Benchmark for SrHBr (P4/nmm)

Lattice constant c. Calculations give 7.211 Å with PBE+D3(BJ), 7.16 Å with GGA-PBEsol, 7.326 Å with r²SCAN and 7.442 Å with GGA-PBE. In the lab it is 7.269 Å (powder, Guinier X-ray diffraction).

Lattice constant a. Calculations give 4.2 Å with PBE+D3(BJ), 4.228 Å with r²SCAN, 4.183 Å with GGA-PBEsol and 4.238 Å with GGA-PBE. Measurements give 4.226 Å (powder, Guinier X-ray diffraction), 4.246 Å (PbFCl type) and 4.254 Å (PbFCl type).

Volume. Calculations give 22.37 Å³/atom with PET-OMat-S (machine-learned potential), 21.8 Å³/atom with r²SCAN, 22.25 Å³/atom with GGA-PBE, 21.2 Å³/atom with PBE+D3(BJ), 21.01 Å³/atom with WC, 20.57 Å³/atom with HSE06+D3, 20.83 Å³/atom with GGA-PBEsol, 21.23 Å³/atom with the RPA on the volume (on PBEsol's orbitals), 20.3 Å³/atom with PBEsol+D3, 19.88 Å³/atom with LDA, 20.81 Å³/atom with PET-OMAD-S (machine-learned potential), 21.35 Å³/atom with rev-vdW-DF2 and 21.33 Å³/atom with r2SCAN+rVV10. In the lab it is 21.99 Å³/atom (diffraction).

Density. Calculations give 4.37 g/cm³ with rev-vdW-DF2, 4.468 g/cm³ with GGA-PBEsol, 4.399 g/cm³ with PBE+D3(BJ), 4.187 g/cm³ with GGA-PBE, 4.28 g/cm³ with r²SCAN, 4.53 g/cm³ with HSE06+D3 and 4.37 g/cm³ with r2SCAN+rVV10. Experiment gives 4.22 g/cm³ (PbClF type, 298 K).